[PET-MAD-S 1.6 (machine-learned potential)] Ga3P2As (P3m1), (11-20) surface, 5.8 Å film: E_surf = 0.84 J m⁻²
[PBE0+D3(BJ)] HgZnO2 (P3m1, No. 156), (11-20) face, 5.1 Å thin film: ionization potential = 7.42 eV
[DFT (r2SCAN)] CdZnTe2 (P3m1, No. 156), (11-20) face, 6.6 Å thin film: mean nearest-neighbour distance = 2.651 angstrom, slab thickness between the outermost nuclei = 4.974 angstrom, shortest interatomic contact = 2.577 angstrom
[DFT-PBEsol] Ga3Al3N5P (P3m1, No. 156): density of states N(E) averaged over approximately EF ± 0.4 eV = 0.064 states/eV per atom
[hybrid DFT (HSE06)] α-cesium antimony chloride (P321, No. 150), As-for-Sb substitution (AsSb), on 1 of 4 sublattice sites: theoretical largest energy gap near the Fermi level = 2.923 eV, theoretical electronic gap between occupied and empty levels = 2.923 eV; vs expt.: undoped Cs3Sb2Cl9 (P321): optical gap 2.86 eV (single crystal, 295 K, UV-vis absorption edge)
[PET-OMat-S+D3(BJ) (machine-learned potential)] Al3As2Sb (P3m1), P substituting for As (site 1 of 2), 1 in 8: ΔE_sub = -0.20 eV
[vdW-DF-cx] Co3NiH4 (Pm-3m, No. 221) (remark: doubtful: it includes the strain energy of another functional's geometry): formation energy per atom = -0.04 eV per atom
[MEAM (force field)] CoCu4 (C2/m, No. 12): cell volume per atom = 11.8 Å³ per atom
[PBE+D3(BJ)] InGaNSb (P3m1, No. 156), (11-20) face, 7.7 Å thin film: ionization potential = 4.51 eV
[DFT-PBE] potassium hexafluoroplatinate(IV) (P-3m1, No. 164), (10-10) face, 20.4 Å thin film: E_surf = 0.18 J m⁻²
[DFT-PBE] cubic strontium magnesium tungstate: calculated density = 6.240 g/cm3, mean nearest-neighbour distance = 2.123 angstrom, unit-cell parameter a = 7.991 angstrom, mean bond length at the Sr site for 12-fold coordination = 2.826 angstrom
[DFT-PBEsol] HfZr3CN3 (Pmmm, No. 47): density of states N(E) averaged over approximately EF ± 0.4 eV = 0.294 states/eV per atom
[DFT (r2SCAN)] HfTi7N4 (Amm2, No. 38), C-for-N substitution (CN) (site 1 of 3), on 1 of 8 sublattice sites: ΔE_sub = 1.85 eV
[DFT-PBE] LuAu2In (Fm-3m, No. 225), (110) face, 9.8 Å thin film: E_vac − EF = 4.11 eV
[PBE+D3(BJ)] PbBi2Sb2Te7 (P3m1), Ge substituting for Sb (site 2 of 2), 1 in 6: unit-cell parameter a = 4.339 angstrom, lattice parameter c = 23.65 angstrom, ⟨d⟩ from the doped site to its 6 NNs = 3.063 angstrom, volumetric strain based on volume per atom = -0.773 %
[PBE0] KLaTi2O6 (P4/mmm, No. 123): theoretical largest energy gap near the Fermi level = 4.035 eV, theoretical electronic gap between occupied and empty levels = 4.035 eV